the zirconium tin oxide ZrSnO4 (I-4m2) was studied in AK13, where its calculated band gap equals 4.34 eV. MgGeN2 (R-3m) (-1% uniaxial strain along [11-20]) was studied in DFT-PBEsol, where its calculated band gap equals 2.36 eV. As measured, MgGeN2 (Pna21) has a band gap of 4.28 eV (film, optical transmittance).